Calculated properties

When In3AlSe6 in Cm is calculated with rVV10, the mean electron effective mass is 0.09 m_e. When SeZn in P63mc, #186 is calculated with r2SCAN, the lowest optical phonon at the zone centre (negative if imaginary) is 21.51 cm⁻¹, the mean electronic relative permittivity is 6.385 and the long-wavelength refractive index (mean over directions) is 2.527. Measurements on SeZn (F-43m) find an electronic permittivity of 6.2 and a refractive index of 2.4 (infrared). We ran HSE06 on Ga2Pt3Zn in P4/mmm, #123 and found that its volume is 15 Å³/atom. We ran r²SCAN+rVV10 on PbSeSnTe in Amm2, #38 (biaxially strained by +2% in the (010) plane) and found that its longest distance from Se to its first shell of neighbours is 2.687 Å and its strain normal to the (010) plane is -1.253 %.